HSEsol run on (11-20) wurtzite indium nitride surface, 3.6 Å film finished: calculated band gap E_g = 1.95 eV; vs experimental value: bulk InN (P63mc): band gap 0.7 eV (300 K, direct)
DFT (PBE) run on ScInSi2O7 [C2] finished: isotropic aggregate V_S = 4.016 km s⁻¹, Debye temperature from elastic wave velocities = 582.0 K
DFT (PBE) run on ordered Ge0.6Si0.4 [R3m] finished: a-axis lattice constant = 3.982 Å, c-axis length = 48.75 Å
DFT (PBE) run on rutile-type iridium oxide (remark: doubtful) finished: mean nearest-neighbour distance = 1.981 Å, a-axis lattice constant = 4.540 Å; vs experimental value: a = 4.49, c = 3.14 Å (rutile)
HSE06@PBE run on hexagonal gallium telluride, two-dimensional crystal, 1 layer finished: calculated minimum direct band gap = 2.519 eV; vs experimental value: GaTe (P63/mmc): smallest direct gap 1.45 eV (film, optical transmission)
DFT (PBE) run on (010) In2GaAl2As5 surface [Cm], 4.2 Å film finished: valence band maximum below the vacuum level = 5.34 eV
PET-OMAD-S (machine-learned potential) run on CsKAgBiI4Br2 [I-4m2] finished: maximum zone-centre vibrational frequency of the computational cell = 154.4 cm-1
r2SCAN meta-GGA run on GaAlN2 [R3m], (11-20) surface, 9.4 Å film finished: calculated minimum direct band gap = 2.599 eV
DFT (PBE) run on La2SSe2 [P-6m2], V_Se[0] center, 35-atom cell finished: cell spin magnetic moment = 2 μ_B, maximum site-projected spin moment = 0.111 μ_B
DFT (PBEsol) run on cobalt (Co), (0001)-cut slab, about 10 Å thick, with Ni for the outermost Co finished: electron work function = 5.12 eV
PBE+D3(BJ) run on TiZrNTe2 [R3m], sheet, 2 layers (remark: doubtful) finished: electron work function = 4.32 eV
DFT (PBEsol) run on kesterite-type copper zinc silicon selenide, Sb_Si center, 1 in 4 finished: substitution energy = 1.46 eV
PW91 run on C40 TaSi2 [P6422], (0001) surface, 4.4 Å film (remark: doubtful: it includes the strain energy of another functional's geometry) finished: surface energy = 2.18 J/m2
DFT-LDA run on vanadium(II) fluoride (VF2) [P42/mnm] (remark: doubtful: it includes the strain energy of another functional's geometry) finished: E_f = -2.51 eV per atom
HSE06@PBE run on (010) SnGe2C3 surface [Imm2], 5.0 Å film, hydrogen-capped finished: calculated band gap E_g = 3.47 eV
DFT-LDA run on (110) TiGeSi surface [F222], 4.3 Å film finished: electron work function = 3.98 eV
DFT (PBEsol) run on Ti2CO [R-3m] finished: density of electronic states g(E) within roughly 0.2 eV on either side of the Fermi level = 0.415 states/eV per atom
revTPSS run on TiCoGe [P31m] finished: density of electronic states g(E) within roughly 0.4 eV on either side of the Fermi level = 0.722 states/eV per atom, spin polarisation in the vicinity of the Fermi level = 8.22 %, maximum site-projected spin moment = 0.288 μ_B
PBE+D3(BJ) run on CsKSnCl6 [F-43m], (110) surface, 7.4 Å film (remark: doubtful: it includes the strain energy of another functional's geometry) finished: surface energy = 0.17 J/m2
DFT (PBEsol) run on tantalum hemicarbide (Ta2C) [P-31m] (remark: doubtful: it includes the strain energy of another functional's geometry) finished: E_f = -0.63 eV per atom; vs experimental value: Ta2C (hexagonal, P-3m1): formation enthalpy -213.4 kJ/mol (298 K)
DFT (PBEsol) run on CdPdO2 [Pmna] finished: frequency of the lowest Γ-point optical mode (negative values denote imaginary frequencies) = -55.94 cm-1
DFT (PBE) run on β-Ga2O3 [C2/m], Ge substituting for Ga (4-fold site), 8.33% Ge finished: a-axis lattice constant = 12.59 Å, b = 3.096 Å, c-axis length = 5.910 Å, average nearest-neighbor distance at the 4-coordinate dopant site = 1.813 Å, change in average atomic volume = 1.770 %
HSE06@PBE run on (100) ordered Si0.5Ge0.5C surface [P-4m2], 4.7 Å film, hydrogen-capped finished: conduction band minimum below the vacuum level = 1.80 eV
HSEsol run on (110) ordered Rb0.5K0.5Cl surface [P4/mmm], 9.4 Å film finished: calculated band gap E_g = 6.11 eV